First-principles data

Calculations on RuCo3 (No. 164) with HSE06 (remark: doubtful: it includes the strain energy of another functional's geometry) yield a formation enthalpy of 0.02 eV per atom.
With SOGGA11, we obtain for LaMnF5 (C2/c) (remark: not the ground state) a largest atomic spin magnetic moment of 4.653 Bohr magnetons.
With HSE06, we obtain for Sc substituting for Ga in wurtzite GaN (P63mc) (1 in 18) a calculated largest gap near EF of 3.332 eV and a calculated HOMO-LUMO gap of 3.332 eV. When undoped GaN (wurtzite, P63mc) is measured, the band gap is 3.5 eV (300 K).
Calculations on Zr substituting for Hf in HfMoCr4 (F-43m) (1 in 4) with BEEF-vdW yield a near-Fermi-level density of states (DOS, window half-width ≈ 0.4 eV) of 1.147 states/eV per atom.
Calculations on Sr2Mg2ZnCu3Si4 (No. 8) with PET-OMat-S (machine-learned potential) yield a VRH shear modulus G of 38.59 GPa, a modulus of elasticity (Hill average) of 96.66 GPa, a max. Γ phonon freq. (computed cell) of 304.8 cm⁻¹, a ΔH_mix relative to SrMgZn2Si2 (P-3m1) and SrMgCu2Si2 (P-3m1) of 3.008 meV atom⁻¹, a Hill-averaged Poisson ratio of 0.253 and a vL (polycrystal) of 5.182 km/s.
Calculations on CaSn2S5(110) (No. 2) (7.7 Å film) with HISS yield a calculated band gap Eg of 1.99 eV.
Calculations on MgLi2SiSeS3 (No. 8) with PET-OMat-S (machine-learned potential) yield a vt (polycrystal) of 2.881 km/s and a Debye temperature derived from elastic moduli of 346.2 K.
With PBEsol, we obtain for YSc2N3(100) (No. 11) (5.6 Å film) an ionization energy of 3.02 eV.
Calculations on a hafnium-for-tantalum substitution (next to 8 Ta) in Ta7Mo (No. 12) (1 in 28) with rev-vdW-DF2 yield a near-Fermi-level density of states (DOS, window half-width ≈ 0.4 eV) of 1.206 states/eV per atom.
With HSE06, we obtain for La4Ga2Al (No. 166) a near-Fermi-level density of states (DOS, window half-width ≈ 0.4 eV) of 0.763 states/eV per atom.
With BEEF-vdW, we obtain for Nb3N (Pnma) (remark: doubtful: it includes the strain energy of another functional's geometry) a formation enthalpy of -0.58 eV per atom.
Calculations on CaPtAl (No. 189) with r2SCAN yield a lattice parameter a of 6.892 Å, a cell length c of 4.305 Å, a density ρ of 7.373 g/cm3, a mean nearest-neighbour (NN) spacing of 2.763 Å and a smallest interatomic separation of 2.693 Å.
With r2SCAN, we obtain for Cu2Si (No. 129) a lattice parameter a of 3.616 Å, a cell length c of 5.818 Å, a density ρ of 6.774 g/cm3, a mean nearest-neighbour (NN) spacing of 2.373 Å and an average bond length from Si to its 9 closest atoms of 2.493 Å.
Calculations on a neutral missing cesium atom in CsCl2 (No. 2) (30-atom cell) with r2SCAN yield a net spin magnetization integrated over the cell of 1 Bohr magnetons and a largest atomic spin magnetic moment of 0.296 Bohr magnetons.
Calculations on B19 WIr with PBEsol yield a cell volume per atom of 14.7 Å³ per atom. In experiments on it, the volume is 14.78 Å³/atom (diffraction).
Calculations on ferrous pyrophosphate(010) (No. 14) (4.9 Å film) with GAM yield a magnetic moment per atom of 0.73 μB/atom.